* RbK3Hg2O4 in Amm2: MACE-MPA-0 (machine-learned potential) volume per atom 24 Å3/atom
* ZnCdC2O6 in R-3: PBE+D3(BJ) volume per atom 11 Å3/atom
* PbSnO2 in Imma: DFT (LDA) volume per atom 18 Å3/atom
* HfNbV4 in R-3m: DFT (PBE) volume per atom 16 Å3/atom
* Fe2InSb in P21: PET-OMat-S (machine-learned potential) volume per atom 18 Å3/atom
* cubic NbC: PET-MAD-S 1.6 (machine-learned potential) volume per atom 11 Å3/atom [expt.: volume 11.16 Å³/atom (diffraction)]
* Hf2ZrS2Se4 in Cm: SevenNet-0+D3(BJ) (machine-learned potential) volume per atom 23 Å3/atom
* Bi2Sb2SeSTe4 in Cm: DFT (PBEsol) volume per atom 30 Å3/atom
* In3Ga2P3As2 in R3m: PET-OMat-S (machine-learned potential) volume per atom 25 Å3/atom
* BiSb3Te6 in Cm: PET-OMat-S+D3(BJ) (machine-learned potential) volume per atom 32 Å3/atom
* In3Al2P2As3 in Cm: SevenNet-l3i5 (machine-learned potential) volume per atom 26 Å3/atom
* Al4As3Sb in Amm2: GFN1-xTB (tight binding) volume per atom 23 Å3/atom
* Cd2PI in R3m: PBE+D3 volume per atom 32 Å3/atom
* In3PbAl8 in P-3m1: DFT (PBE) volume per atom 21 Å3/atom
* Mg2Hg2STe3 in Pmm2: DFT (LDA) volume per atom 30 Å3/atom
* SnP3 in R-3m: DFT (PBEsol) volume per atom 20 Å3/atom [expt.: volume 20.65 Å³/atom (diffraction)]
* Sn2GeSi3N8 in Pm: DFT (PBEsol) volume per atom 13 Å3/atom
* Ca3MgF8 in Pm-3m: MACE-MPA-0 (machine-learned potential) volume per atom 13 Å3/atom
* InGa2ScO6 in Cm: MACE-MPA-0 (machine-learned potential) volume per atom 12 Å3/atom
* TiVSi4 in F222: PET-OMAD-S (machine-learned potential) volume per atom 13 Å3/atom
* BeSnAs2 in R3m: BLYP+D3(BJ) volume per atom 22 Å3/atom
* BiCl3 in Pm-3m: DFT (PBEsol) volume per atom 39 Å3/atom [expt.: BiCl3 (Pna21): volume 27.58 Å³/atom (diffraction)]
* Sc5InN6 in C2/m: DFT (r2SCAN) volume per atom 12 Å3/atom
* Na2AgCuI4 in P-42m: DFT (PBE) volume per atom 38 Å3/atom
* Ru3HgC in R-3m: DFT (PBE) volume per atom 14 Å3/atom
* spinel MgIn2O4: DFT (PBE) volume per atom 13 Å3/atom
* Ru9Hg3B2C in P-3m1: DFT (PBE) volume per atom 14 Å3/atom
* CoCuAl3 in P3m1: EAM (force field) volume per atom 16 Å3/atom
* SnPtS4 in C2/m: PBE+D3(BJ) volume per atom 20 Å3/atom
* Mg2Ge3O8 in C2/m: MACE-MPA-0+D3(BJ) (machine-learned potential) volume per atom 10 Å3/atom
* Ti2Ag in I4/mmm: DFT (PBE) volume per atom 17 Å3/atom
* Nb2VSnO8 in Imm2: SevenNet-0 (machine-learned potential) volume per atom 12 Å3/atom